First-principles data

1. Li2VNbO6 in P4/m: r2SCAN formation energy per atom -2.48 eV per atom
2. BaSr2Zn3O6 in C2: rigid-ion Morse (force field) volume 15.9 A^3/atom
3. TaVO$_{5}$ in Cm: PBEsol (remark: doubtful) electron band mass 2.68 m₀
4. Cs4Au6S5 in P31m, -0.5% uniaxial strain along [11-20]: HSE06@PBE computed min. direct gap 3.159 eV
5. CaZn$_{2}$Sb$_{2}$ in P$\bar{3}$m1, at 2 GPa: PBEsol volume 23.9 A^3/atom; vs observed: CaZn2Sb2 (P-3m1) at ambient pressure: volume 25.50 Å³/atom (diffraction)
6. ordered GeS$_{0.25}$Se$_{0.75}$ in Imma: PBEsol volume 20.8 A^3/atom
7. AlInO$_{3}$ in R3c, at 10 GPa: HSE06@PBE computed E$_{gap}$ 4.03 eV
8. TiTa5Ru6 in P2/m, at 12 GPa: PBEsol volume 14.7 A^3/atom